Calculations on Ca₃Fe₂Se₆O₁₈ (#167) with r2SCAN+U yield a shear modulus G of 30.7 GPa, a Young's modulus of 78.1 GPa, a transverse contraction ratio of 0.27, a volumetric mass density of 4.00 g cm⁻³, a B of 54.1 GPa and a universal anisotropy index A^U of 0.83.
With DFT (r2SCAN), we obtain for Pt₂CaSr₇O₁₂ (#155) a shear modulus G of 58.9 GPa, a Young's modulus of 150 GPa, a transverse contraction ratio of 0.27, a volumetric mass density of 6.39 g cm⁻³, a B of 108 GPa and a universal anisotropy index A^U of 0.21.
With r2SCAN+rVV10, we obtain for C₁₅H₁₉ClO₃ (#2) a shear modulus G of 4.1 GPa, a Young's modulus of 10.7 GPa, a transverse contraction ratio of 0.31, a volumetric mass density of 1.32 g cm⁻³, a B of 9.2 GPa and a universal anisotropy index A^U of 1.4.
With DFT (r2SCAN), we obtain for ZnAgSrGe₂ (#119) a shear modulus G of 38.6 GPa, a Young's modulus of 97.0 GPa, a transverse contraction ratio of 0.26, a volumetric mass density of 6.47 g cm⁻³, a B of 66.1 GPa and a universal anisotropy index A^U of 0.14.
Calculations on In₂Pd₄LaCa (#187) with DFT (r2SCAN) yield a shear modulus G of 29.8 GPa, a Young's modulus of 79.2 GPa, a transverse contraction ratio of 0.33, a volumetric mass density of 8.10 g cm⁻³, a B of 74.8 GPa and a universal anisotropy index A^U of 0.21.
Calculations on orthorhombic Sb₂Se₃ with r2SCAN+rVV10 yield a shear modulus G of 14.1 GPa, a Young's modulus of 35.9 GPa, a transverse contraction ratio of 0.27, a volumetric mass density of 5.74 g cm⁻³, a B of 24.0 GPa and a universal anisotropy index A^U of 2.0. In the lab, Sb2Se3 (Pnma) shows a density of 5.81 g/cm³ (orthorhombic) and a bulk modulus of 30 GPa (powder, pressure-volume equation of state).
With DFT (r2SCAN), we obtain for IrLa (#194) a shear modulus G of 31.2 GPa, a Young's modulus of 84.7 GPa, a transverse contraction ratio of 0.36, a volumetric mass density of 11 g cm⁻³, a B of 99.5 GPa and a universal anisotropy index A^U of 0.02.
With r2SCAN+rVV10, we obtain for Y₂Te₃ (#148) a shear modulus G of 21.7 GPa, a Young's modulus of 54.1 GPa, a transverse contraction ratio of 0.24, a volumetric mass density of 5.24 g cm⁻³, a B of 35.2 GPa and a universal anisotropy index A^U of 0.06.
Calculations on In₆NiMgSr₂ (#164) with DFT (r2SCAN) yield a shear modulus G of 21.1 GPa, a Young's modulus of 54.9 GPa, a transverse contraction ratio of 0.30, a volumetric mass density of 5.97 g cm⁻³, a B of 44.7 GPa and a universal anisotropy index A^U of 0.64.
Calculations on cubic Laves phase Ir₂Yb with DFT (r2SCAN) yield a shear modulus G of 83.8 GPa, a Young's modulus of 221 GPa, a transverse contraction ratio of 0.32, a volumetric mass density of 17.6 g cm⁻³, a B of 205 GPa and a universal anisotropy index A^U of 0.21.
With DFT (r2SCAN), we obtain for V₄ScSi₃ (#38) a shear modulus G of 99.3 GPa, a Young's modulus of 239 GPa, a transverse contraction ratio of 0.20, a volumetric mass density of 4.83 g cm⁻³, a B of 133 GPa and a universal anisotropy index A^U of 0.44.
With DFT (r2SCAN), we obtain for GaNiMn₂N (#123) a shear modulus G of 64.0 GPa, a Young's modulus of 167 GPa, a transverse contraction ratio of 0.31, a volumetric mass density of 7.17 g cm⁻³, a B of 145 GPa and a universal anisotropy index A^U of 0.48.
With DFT (r2SCAN), we obtain for Ga₂Au₂Mg₂Ba (#166) a shear modulus G of 22.5 GPa, a Young's modulus of 59.9 GPa, a transverse contraction ratio of 0.33, a volumetric mass density of 7.35 g cm⁻³, a B of 55.2 GPa and a universal anisotropy index A^U of 0.79.
Calculations on ZnSbF₇ (#74) with DFT (r2SCAN) yield a shear modulus G of 12.4 GPa, a Young's modulus of 30.1 GPa, a transverse contraction ratio of 0.21, a volumetric mass density of 3.74 g cm⁻³, a B of 7.8 GPa and a universal anisotropy index A^U of 7.2.
With DFT (r2SCAN), we obtain for Ni₄Y₃B₄C₃ (#139) a shear modulus G of 89.2 GPa, a Young's modulus of 229 GPa, a transverse contraction ratio of 0.29, a volumetric mass density of 6.01 g cm⁻³, a B of 179 GPa and a universal anisotropy index A^U of 0.24.
Calculations on IrFe₄V (#12) with DFT (r2SCAN) yield a shear modulus G of 102 GPa, a Young's modulus of 259 GPa, a transverse contraction ratio of 0.27, a volumetric mass density of 10.3 g cm⁻³, a B of 187 GPa and a universal anisotropy index A^U of 0.56.